Calculated properties

Q: What does DFT (r2SCAN) give for Nb2Co2In [P4/mbm]?
A: The volume is 15 Å³/atom.

Task: estimate the PET-OMat-S (machine-learned potential) result for FePt5 [C2/m] (-2% (100) biaxial strain).
Answer: volume 15 Å³/atom

Q: What does hybrid DFT (HSE06) give for LaInS2 [R-3m] (at p = 1 GPa)?
A: The volume is 28 Å³/atom.

Task: estimate the DFT (r2SCAN) result for Hg5Be2Te7 [R-3m].
Answer: volume 26 Å³/atom

Q: What does PET-OMAD-S (machine-learned potential) give for B2 TaRu [Pm-3m] (at 3 GPa)?
A: The volume is 15 Å³/atom.
Measurements on TaRu (Pm-3m) at ambient pressure find a volume of 16.19 Å³/atom (diffraction).

Q: What does ωB97X give for BaVF6 [R-3m]?
A: The volume is 14 Å³/atom.

Q: What does hybrid DFT (HSE06) give for Ni5GaP [P4/mmm] (+1.6% (100) biaxial strain)?
A: The volume is 11 Å³/atom.

Task: estimate the MEAM (force field) result for MnNi2 [P21/m].
Answer: volume 11 Å³/atom

Q: What does r2SCAN+rVV10 give for SnNbSe4 [C2/m]?
A: The volume is 25 Å³/atom.

Q: What does DFT (r2SCAN) give for Ti2FeN [P63/mmc] (remark: doubtful)?
A: The volume is 12 Å³/atom.

Q: What does hybrid DFT (HSE06) give for CsPdC2N2Br [I4/mmm] (at 8 GPa)?
A: The volume is 20 Å³/atom.

Task: estimate the rev-vdW-DF2 result for Sn3WSe8 [R-3m].
Answer: volume 26 Å³/atom

Q: What does SevenNet-0+D3(BJ) (machine-learned potential) give for InGa6Sb7 [R3]?
A: The volume is 30 Å³/atom.

Task: estimate the PET-MAD-S 1.6 (machine-learned potential) result for CaAu4Bi2 [R-3m].
Answer: volume 25 Å³/atom

Q: What does hybrid DFT (HSE06) give for CaBi2O6 [P-31m] (+0.5% (10-10) biaxial strain)?
A: The volume is 15 Å³/atom.

Q: What does DFT-PBEsol give for GaAlNSb [P3m1]?
A: The volume is 19 Å³/atom.